{"formula": "monoclinic PtGeSb2TeSe4", "sg": "No. 8", "xc": "GGA-PBE", "volume [Å³/atom]": 26.5}
{"formula": "hexagonal Ti6AlSiC4", "sg": "No. 187", "case": "+2% uniaxial strain along [1-100]", "xc": "PET-OMat-S (machine-learned potential)", "volume [Å³/atom]": 12.6}
{"formula": "monoclinic AgCuGeTe3", "sg": "No. 8", "xc": "SevenNet-l3i5 (machine-learned potential)", "remark": "without LO-TO splitting", "top optical phonon [cm-1]": 208}
{"formula": "WMoSe4", "case": "sheet, +2% biaxial strain in its plane", "xc": "GGA-PBE", "ionization energy [eV]": 5.32}
{"formula": "HfGeO4", "sg": "P-4m2", "xc": "GGA-PBE", "volume [Å³/atom]": 10.9, "expt.": "HfGeO4 (I41/a): volume 10.34 Å³/atom (diffraction)"}
{"formula": "Pt2FeVO6", "sg": "C2/c", "xc": "r²SCAN", "theoretical gap between filled and empty bands at the mesh's k-points, which can be wider than the band gap (0 if under 0.1 eV) [eV]": 0.00}
{"formula": "rhombohedral MoS2", "case": "-1% biaxial strain in the (0001) plane", "xc": "GW (G0W0 from PBEsol)", "theoretical band gap [eV]": 1.16}
{"formula": "pyrophanite (MnTiO3)", "xc": "GGA-PBEsol", "energy of formation [eV/atom]": -2.49, "expt.": "formation enthalpy -1350.7 kJ/mol (pyrophanite, 298 K)"}
{"formula": "orthorhombic MoGe2", "case": "+1.2% uniaxial strain along [100]", "xc": "GGA-PBEsol", "theoretical band gap [eV]": 0.00, "expt.": "unstrained MoGe2 (phase not stated): band gap 0 eV (metallic, no gap)"}
{"formula": "orthorhombic In4SnSiO10", "sg": "No. 38", "xc": "LDA", "mean electron mass [m_e]": 0.23}
{"formula": "orthorhombic barium lead zirconium oxide (BaPbZr2O6)", "sg": "No. 25", "case": "+1% uniaxial strain along [001], other dimensions held", "xc": "GGA-PBEsol", "hole mass (harmonic mean over directions) [m_e]": 0.721, "energy relative to the unstrained cell [meV/atom]": 0.941, "uniaxial stress, positive in tension [GPa]": 2.304}
{"formula": "trigonal potassium platinum carbide (K2PtC2)", "sg": "No. 164", "case": "+3% uniaxial strain along [11-20]", "xc": "r²SCAN", "mean transverse strain [%]": -0.774}